Simulation summary

When Pd2PtFe3 in No. 123 is calculated with PBE, the formation energy is -0.1 eV per atom.
We ran MACE-MPA-0 (machine-learned potential) on CrFe2Al in Fm-3m and found that its formation energy is -0.2 eV per atom.
We ran PBE+D2 on GaInS3 in No. 155 (remark: doubtful: it includes the strain energy of another functional's geometry) and found that its formation energy is -0.5 eV per atom.
We ran MACE-MPA-0+D3(BJ) (machine-learned potential) on Na2S in Pnma and found that its formation energy is -1.2 eV per atom. As measured, Na2S (Fm-3m) has a formation enthalpy of -1.26 eV/atom (298 K, thermochemical tables).
When Ga5InP3Sb3 in No. 6 is calculated with PET-OMat-S (machine-learned potential), the formation energy is -0.2 eV per atom.
When L10 NiFe in P4/mmm is calculated with PBEsol, the formation energy is -0.1 eV per atom.
When Nb3Te4 in No. 176 is calculated with SevenNet-l3i5 (machine-learned potential), the formation energy is -0.5 eV per atom.
When AlNiY in No. 189 is calculated with r2SCAN+rVV10, the formation energy is -0.6 eV per atom.
When Al4As3P in No. 215 is calculated with PBEsol, the formation energy is -0.5 eV per atom.
We ran PBE on Ga2AlIn3P5As in No. 1 and found that its formation energy is -0.3 eV per atom.
We ran PBE on Ca4F6BrCl in Pm (remark: doubtful: it includes the strain energy of another functional's geometry) and found that its formation energy is -3.5 eV per atom.
We ran MACE-MPA-0 (machine-learned potential) on ZrLa2BaO6 in No. 14 and found that its formation energy is -3.3 eV per atom.
We ran PBEsol on ZnMg3Ag2 in No. 194 and found that its formation energy is 0.1 eV per atom.
When GaAlCl6 in No. 5 is calculated with PBE+D3(BJ), the formation energy is -1.4 eV per atom.
We ran PBEsol on CdLi2SiO4 in No. 31 and found that its formation energy is -2.2 eV per atom.
We ran PBEsol on VTaTe8 in No. 89 (remark: doubtful: it includes the strain energy of another functional's geometry) and found that its formation energy is -0.2 eV per atom.
When SnSi3 in No. 42 is calculated with optB88-vdW, the formation energy is 0.2 eV per atom.
We ran PBE on Fe4Te7S in No. 146 and found that its formation energy is -0.1 eV per atom.
We ran MACE-MPA-0 (machine-learned potential) on Mg2SiO4 in Pbam and found that its formation energy is -2.8 eV per atom. Experiment gives Mg2SiO4 (forsterite, Pnma) a formation enthalpy of -520.4 kcal/mol (298 K).
We ran PBEsol on In4As3Sb in No. 215 and found that its formation energy is -0.1 eV per atom.
When a freestanding sheet of GaInSSe in No. 156 (1-layer slab) is calculated with r2SCAN+D3(BJ) (remark: doubtful: it includes the strain energy of another functional's geometry), the formation energy is -0.6 eV per atom.
When a freestanding sheet of PtPdSTe in No. 160 (1-layer slab) is calculated with rev-vdW-DF2, the formation energy is -0.1 eV per atom.
When AlIn2P3 in No. 164 is calculated with PBE, the formation energy is -0.1 eV per atom.
We ran PBE on HfTi3O8 in Cmmm and found that its formation energy is -3.1 eV per atom.